DFT results

crystal	symmetry	system	theory	result	experiment
tetragonal SrAg₂Te₂	I4/mmm	-	DFT (LDA)	calculated direct band gap 0.507 eV	-
trigonal AlBN₂	P3m1	-	DFT-PBEsol	calculated direct band gap 5.005 eV	-
orthorhombic ZnBe₂S₂Se	C222	-	DFT-PBEsol	calculated direct band gap 2.559 eV	-
Ag2Co2TiSe6	P-31m	-	DFT (r2SCAN)	calculated direct band gap 0.432 eV	-
trigonal Mg₃Cd₂HgSe₆	P3m1	at 8 GPa	hybrid DFT (HSE06)	calculated direct band gap 1.969 eV; hole effective mass (harmonic mean over directions) 0.408 mₑ	-
C8H10N2	P21/c	at 2 GPa	DFT (r2SCAN)	calculated direct band gap 6.231 eV	-
orthorhombic Zn₂CdSe₃	Cmc2₁	-	evGW0@r2SCAN	calculated direct band gap 2.293 eV	-
triclinic C₂H₈ClN₅O	P1̄	-4.5% uniaxial strain along [001]	DFT (LDA)	calculated direct band gap 4.551 eV	-
monoclinic C₉H₆CrO₃	P2₁/m	at 2 GPa	r2SCAN+rVV10	calculated direct band gap 3.312 eV	-
rhombohedral KSbTe₂	R3m	on the lattice of RbSbTe2	PBE0	calculated direct band gap 2.284 eV	-
tetragonal SnBr₂	P4₂/mnm	-	hybrid DFT (HSE06)	calculated direct band gap 2.336 eV	SnBr2 (Pnma): band gap 3.4 eV (powder, 300 K, diffuse reflectance)
monoclinic ordered Ag₂GeS₂Te₀.₅Se₀.₅	Cm	-	evGW0@r2SCAN	calculated direct band gap 1.394 eV	-